Simulation summary

According to DFT (LDA), ferruccite (NaBF4) [Cmcm] (+2.4% strain along [001], no Poisson relaxation) has a total energy per atom referenced to zero strain of 1.764 meV/atom and a uniaxial stress (+ tensile, − compressive) of 1.846 GPa.
According to SevenNet-0 (machine-learned potential), FeCo2Sn [P4/mmm] (remark: doubtful: it relaxed to a cell whose proportions differ from the given one's by over 8%) has an incompressibility of 171 GPa.
At the DFT (PBEsol) level, pre-perovskite TiPbO3 (uniaxial strain ∥ [001]: -3.6%) shows an average volume per atom of 14.5 Å³ per atom. When unstrained TiPbO3 (I4/m) is measured, the volume is 14.65 Å³/atom (293 K, diffraction).
According to hybrid DFT (HSE06), CrAsSe4 [C2/m] (spins up-up-down) has a net magnetization of 0.11 μB per atom.
At the DFT (PBEsol) level, RhCoTi4 [P4/mmm] shows a calculated VBM–CBM gap of 0.00 eV.
At the DFT (PBEsol) level, CoRh3 [Pm-3m] shows a density of states N(E) averaged over approximately E_F ± 0.2 eV of 1.522 states/eV per atom, a mean Fermi speed of 3.355 10⁵ m/s, a spin polarization P close to the Fermi level of 2.43 %, a largest on-site spin moment of 1.779 μ_B, a magneto-crystalline anisotropy energy per atom (positive values indicate an easy axis) of 0.000 meV/atom and a magnetocrystalline anisotropy energy per unit volume (positive values favor an easy axis) of 0.000 MJ/m³.
According to MACE-MPA-0 (machine-learned potential), W6Hf7O30 [P3] (remark: without LO-TO splitting) has a highest phonon wavenumber at q = 0 (without LO–TO splitting) of 882 cm-1.
According to DFT (LDA), SnIrMnTi [F-43m] has an average volume per atom of 14.2 Å³ per atom.
At the PET-OMat-S (machine-learned potential) level, Sc3Te2Se2 [C2/m] shows a formation energy of -1.47 eV/atom.
At the DFT (r2SCAN) level, TiW3C2Ge2 [P3m1] shows an incompressibility of 224 GPa.
According to TASK, CS2 [P42/mnm] (at 2 gigapascals) (remark: doubtful) has a directionally averaged hole effective mass (harmonic mean) of 0.812 mₑ.
At the hybrid DFT (HSE06) level, Au2V [Cmcm] (+1.2% biaxial strain parallel to (010)) (remark: doubtful: the result may have an error that comes from the set-up or the analysis) shows a largest on-site spin moment of 2.523 μ_B.
According to hybrid DFT (HSE06), infinite-layer NiGdO2 (at 12 gigapascals) has a net magnetization of 1.99 μB per atom.
According to CHGNet 0.3.0 (machine-learned potential), Ni6FeHf [P4/mmm] has an average volume per atom of 11.9 Å³ per atom.
According to DFT (PBEsol), Ag2HgSiSe4 [Pmn21] has an average volume per atom of 25.1 Å³ per atom.
According to SCAN, CaSrSe4 [C2/m] (remark: doubtful: it includes the strain energy of another functional's geometry) has a formation energy of -1.42 eV/atom.
According to AM05, Ti2Mg2SrO7 [Cm] has a calculated VBM–CBM gap of 2.19 eV.
According to GAM, CuAuBr6 [R-3] (-2% biaxial strain parallel to (0001)) has a calculated VBM–CBM gap of 0.00 eV.
At the DFT (PBEsol) level, Ni2PtCoSi4 [Fmm2] (I4mm ordering, 100% unlike pairs) (remark: doubtful: it relaxed to a cell whose proportions differ from the given one's by over 8%) shows a density of states N(E) averaged over approximately E_F ± 0.4 eV of 0.398 states/eV per atom.
At the PET-MAD-S 1.6 (machine-learned potential) level, Pb2KRbAs2 [P3m1] shows a lowest zone-centre optic mode frequency (negative when imaginary) of 33.17 cm-1.
According to DFT (r2SCAN), YKS2 [R-3m] has an average volume per atom of 25.9 Å³ per atom. As measured, it has a volume of 25.54 Å³/atom (293 K, diffraction).
At the DFT (r2SCAN) level, CrCu2ZnN [P4/mmm] (-3% biaxial strain in the (001) plane) shows a density of states N(E) averaged over approximately E_F ± 0.2 eV of 0.292 states/eV per atom, a spin polarization P close to the Fermi level of -4.50 % and a largest on-site spin moment of 2.788 μ_B.
According to DFT (PBEsol), BaKP [F-43m] has a VRH shear modulus G of 12.41 GPa, an aggregate Young's modulus Y (VRH) of 32.22 GPa, an elastic stiffness constant C11 of 50.42 GPa, an elastic stiffness constant C12 of 14.64 GPa and an elastic stiffness constant C44 of 9.68 GPa.
According to DFT (r2SCAN), SiGe7 [P-4m2] (uniaxial strain ∥ [001]: -1.5%) has a cell length a of 4.006 Å, a cell length c of 11.10 Å, a theoretical density of 5.003 g/cm3, an average nearest-neighbor distance ⟨d_NN⟩ of 2.431 Å, a d_min(Ge–first shell) of 2.410 Å and a first-shell Ge bond distance (max.) of 2.448 Å.